{"compound": "AgZn₂AlS₄", "space_group": "I4̄", "method": "DFT-HSE06", "calculated band gap [eV]": 3.0}
{"compound": "Ba₃PbF₈", "space_group": "I4/mmm", "method": "DFT-HSE06", "calculated band gap [eV]": 6.9}
{"compound": "Ga3VO7", "space_group": "R3m", "method": "r²SCAN+U", "calculated band gap [eV]": 3.7}
{"compound": "BaSbO₂Cl", "space_group": "Cmcm", "method": "DFT-HSE06", "calculated band gap [eV]": 4.0}
{"compound": "rock-salt barium telluride", "method": "DFT-HSE06", "calculated band gap [eV]": 2.3}
{"compound": "MnFe₃O₅", "space_group": "Cmcm", "method": "r²SCAN+U", "calculated band gap [eV]": 1.3}
{"compound": "o-silicon diphosphide", "space_group": "Pbam", "method": "r²SCAN+rVV10", "calculated band gap [eV]": 1.4, "expt.": "optical gap = 1.89 eV (300 K, optical absorption)"}
{"compound": "CuMg2InSe4", "space_group": "I-42m", "method": "DFT-r2SCAN", "calculated band gap [eV]": 1.1}
{"compound": "Rb3ScF6", "space_group": "Fm-3m", "method": "DFT-HSE06", "calculated band gap [eV]": 8.3}
{"compound": "Sc₂GeTe₄", "space_group": "C2/m", "method": "DFT-r2SCAN", "calculated band gap [eV]": 1.1}
{"compound": "RbCu2I3", "space_group": "Cmcm", "method": "GW (G0W0@HSE06)", "calculated band gap [eV]": 4.0}
{"compound": "holmium oxytelluride", "space_group": "I4/mmm", "method": "DFT-HSE06", "remark": "4f levels left out", "calculated band gap [eV]": 1.6}